Q: What does DFT-PBEsol give for monoclinic Sc$_5$TiRu$_8$In$_2$ [No. 10]?
A: The θ$_D$^el is 386.6 K.

Task: estimate the hybrid DFT (HSE06) result for rhombohedral LiIrSi$_2$O$_6$ [No. 146].
Answer: electron effective mass 0.63 m₀

Q: What does DFT (LDA) give for KV2Br6 [P-31m] (spins ferromagnetic)?
A: The near-Fermi-level density of states (DOS, window half-width ≈ 0.4 eV) is 0.718 states/eV per atom, the electron spin polarization in an energy window around E$_F$ is 100 % and the largest local magnetic moment (spin contribution) is 2.259 μB.

Task: estimate the hybrid DFT (HSE06) result for cubic iron monoaluminide [No. 221] (+1% uniaxial deformation along [110]).
Answer: calculated energy band gap 0.00 eV
As measured, unstrained FeAl (Pm-3m) has a band gap of 0 eV (metallic, no gap).